Calculations on the (0 1 0) surface of Ta4W3 (No. 8) (slab thickness = 4.8 Å) with hybrid DFT (HSE06) (remark: doubtful: it includes the strain energy of another functional's geometry) yield a surface energy of 3.5 J/m².
Calculations on NiAgCu5 (I4mm) with SevenNet-0 (machine-learned potential) yield an energy of formation of 0.0 eV per atom.
Calculations on Au8In (No. 12) with BLYP (remark: doubtful: it includes the strain energy of another functional's geometry) yield an energy of formation of 0.1 eV per atom.
With hybrid DFT (HSE06), we obtain for a neutral missing Lu atom (V_Lu) in YLuSc2O6 (No. 146) (40-atom cell, μi = μi(pure element)) a defect formation energy of 14.0 eV.
Calculations on a neutral O interstitial in Rh3Cu (C2/m) (32-atom cell) with hybrid DFT (HSE06) yield a density of states within about 0.4 eV of the Fermi level of 0.743 states/eV per atom.
Calculations on HgMg2ZnTe4 (Pmm2) with DFT (PBEsol) yield a volume of 32 Å³ per atom.
Calculations on the (10-11) surface of Sc6TaO12 (No. 148) (slab thickness = 11.8 Å) with DFT (PBEsol) yield a work function of 6.7 eV.
With DFT (r2SCAN), we obtain for a neutral Mg interstitial in MgYSn2 (I-42m) (32-atom cell) a density of states within about 0.4 eV of the Fermi level of 0.273 states/eV per atom.
With BLYP, we obtain for Sc2AsSb (No. 194) (remark: doubtful) a density of states within about 0.4 eV of the Fermi level of 0.259 states/eV per atom.
With DFT-LDA, we obtain for Na3Ag2AuC6 (No. 12) an energy of formation of 0.5 eV per atom.
Calculations on Mg2In9Sn (No. 123) with DFT-LDA yield a density of states within about 0.4 eV of the Fermi level of 0.426 states/eV per atom.
When Cu2O (Pn-3m) is measured, a = 4.27 Å (cuprite, 299 K) and the density is 6 g/cm³ (cubic). Calculations on cuprite (cuprous oxide) with DFT (r2SCAN) yield a lattice constant a of 4.246 Å, a density of 6.208 g/cm³, a mean distance to the nearest neighbour of 1.839 Å and a shortest distance between two atoms of 1.839 Å.
With PBEsol+SOC, we obtain for MgTaRh2 (P4/mmm) an energy of formation of -0.5 eV per atom.
Calculations on the (1 0 0) surface of Y2Sc2AlN5 (No. 12) (slab thickness = 14.1 Å) with DFT (PBEsol) yield a computed band gap of 0.0 eV.
Calculations on neutral B on the Si site (B_Si) in Fe6BSi2 (No. 157) (27-atom cell, μi = μi(pure element)) with PET-OMat-S (machine-learned potential) yield a defect formation energy of 0.8 eV.
Calculations on a neutral H interstitial in NaAg2BiBr6 (R3) (30-atom cell, from the pure elements) with DFT-LDA (remark: doubtful: it includes the strain energy of another functional's geometry) yield a defect formation energy of 1.3 eV.
Calculations on YZnGa5 (No. 123) with DFT (PBEsol) yield a density of states within about 0.4 eV of the Fermi level of 0.343 states/eV per atom.
With TASK, we obtain for a (010)-oriented film of Cd4ZnS5 (approx. thickness: 10 Å, orientation: {110} (parent cubic basis), substitution: Te for outermost S) an electron affinity of 2.9 eV.
With DFT (PBEsol), we obtain for the (10-11) surface of Pd2AuSn4 (R-3m) (11.2 Å film) a density of states within about 0.2 eV of the Fermi level of 0.324 states/eV per atom.
Calculations on Ge substituting for V in HfV2O7 (Pa-3) (1 in 8) with DFT (r2SCAN) yield a lattice constant a of 8.879 Å, a mean distance from the doped site to its 4 nearest neighbours of 1.734 Å and a change in volume per atom of 0.203 %.
With WC, we obtain for the (11-20) surface of La2ZnPtO6 (No. 148) (slab thickness = 5.7 Å) (remark: doubtful: it includes the strain energy of another functional's geometry) a surface energy of 1.4 J/m².
With HSE12s, we obtain for the (110) surface of ZrNbN (P4/nmm) (9.3 Å film) a work function of 3.8 eV.
Measurements on EuAgSeF (P4/nmm) find a band gap of 2.11 eV (powder, diffuse reflectance spectroscopy). With hybrid DFT (HSE06), we obtain for EuAgSeF (No. 129) (remark: doubtful) a computed band gap of 1.1 eV.
With DFT (r2SCAN), we obtain for a neutral missing Cu atom (V_Cu) (site 1 of 3) in CaCu12 (No. 12) (26-atom host supercell, Ca-rich regime) a defect formation energy of 1.1 eV.